## ordered Ta₀.₅Nb₀.₅N in Amm2, Amm2 chemical order, 58% hetero-pairs
PET-OMAD-S (machine-learned potential) results
formation energy per atom: -1.36 eV per atom

## cubic tungstic oxide, biaxially strained by +0.75% in the (110) plane
SevenNet-0 (machine-learned potential) results
volume per atom: 14.5 Å^3/atom
expt.: unstrained WO3 (P21/c): volume 13.24 Å³/atom (diffraction)

## Ru4RhCoAl6 in P4mm, +2.25% biaxial strain in the (001) plane
PBE results
volume per atom: 13.7 Å^3/atom

## cesium lithium indium chloride (Cs₂LiInCl₆) in R3̄m
LDA results
volume per atom: 25.4 Å^3/atom
expt.: volume 28.02 Å³/atom (diffraction)

## HgSbS₂ in P3m1, lattice fixed to that of HgSbSe₂
PBE results
remark: doubtful
average DOS within approximately ±0.2 eV of the Fermi level: 0.748 states/eV per atom
mean carrier speed at the Fermi energy: 1.930 10⁵ m/s

## W₄PBr in P4mm, lattice fixed to that of W₄PI
PBE results
average DOS within approximately ±0.2 eV of the Fermi level: 0.671 states/eV per atom

## scandium aluminum nitride (Sc₂AlN₃) in P3̄m1
MACE-MPA-0 (machine-learned potential) results
elastic stiffness constant C44: 133.9 GPa
Poisson's ratio ν_H in the Hill approximation: 0.227
polycrystalline longitudinal elastic wave velocity v_l: 9.824 km/s
aggregate shear-wave velocity V_S: 5.837 km/s
Debye temperature from elastic wave velocities: 878.6 K

## CdZn₅S₃Se₃ in Cm
PET-OMat-S (machine-learned potential) results
volume per atom: 22.8 Å^3/atom

## 21R-silicon carbide, biaxially strained by +1.5% in the (112̄0) plane, cell otherwise fixed
LDA results
effective mass of electrons: 0.52 m₀
expt.: unstrained SiC (phase not stated): electron mass 0.6 m_e (mean value)

## Ga-Al compound GaAl₂ in P3̄m1, uniaxial ε_[0001] = +3%, ε_⊥ = 0
r2SCAN results
average DOS within approximately ±0.2 eV of the Fermi level: 0.360 states/eV per atom
mean carrier speed at the Fermi energy: 15.01 10⁵ m/s
strain energy E_s: 6.943 meV/atom
stress along the uniaxial loading direction (positive for tension): 4.095 GPa

## Zr₃Nb₃CN₅ in Cm
PET-OMAD-S (machine-learned potential) results
min. optical phonon freq. at Γ (imag. as negative): 159.9 cm⁻¹

## Hg3ZnTe4 in P-4m2, -1.2% biaxial strain in the (001) plane
LDA results
strain energy E_s: 1.431 meV/atom
⟨σ_∥⟩ (tension positive): -0.591 GPa

## ordered Sc₀.₅Ga₀.₅N in P3m1, biaxially strained by +2% in the (112̄0) plane
PBE results
volume per atom: 13.5 Å^3/atom

## ordered WS₁.₂₅Se₀.₇₅ in Cm, Cm chemical order, 35% hetero-pairs
PBE+D3(BJ) results
volume per atom: 18.3 Å^3/atom

## Ti-Ni-Al compound TiNiAl₂ in I4/mmm, +4.5% strain applied along the [001] axis
MEAM (force field) results
remark: doubtful: it relaxed to a cell whose proportions differ from the given one's by over 8%
min. optical phonon freq. at Γ (imag. as negative): 124.7 cm⁻¹

## MoVS4 in P-6m2, -1% uniaxial strain along [1-100]
PBE+D3(BJ) results
net magnetization: 0.12 Bohr magnetons per atom

## YLiH₂F₂ in R3m
optB88-vdW results
calculated energy band gap: 3.48 eV

## CSi₂O₆ in C222
SCAN results
remark: doubtful
reciprocal of the direction-averaged inverse hole effective mass: 2.342 m₀

## sodium manganese antimonide (NaMnSb) in P4/nmm, -2% strain applied along the [110] axis
PBEsol results
volume per atom: 22.8 Å^3/atom

## Ge2SeTe in R-3m
PBE results
calculated energy band gap: 0.15 eV

## Ti3ScN in Pm-3m, at 1.5 GPa
RPBE results
average DOS within approximately ±0.2 eV of the Fermi level: 1.112 states/eV per atom

## scandium cadmium niobium oxide (ScCd₂NbO₆) in P4/mmm
PBE+U results
remark: doubtful
average DOS within approximately ±0.2 eV of the Fermi level: 0.034 states/eV per atom

## Pb-Sn compound PbSn₉ in C2, external pressure of 2 GPa
PBE+D3(BJ) results
volume per atom: 27.4 Å^3/atom

## tantalum platinum selenide (TaPtSe₄) in C2/m, external pressure of 3 GPa
LDA results
volume per atom: 20.3 Å^3/atom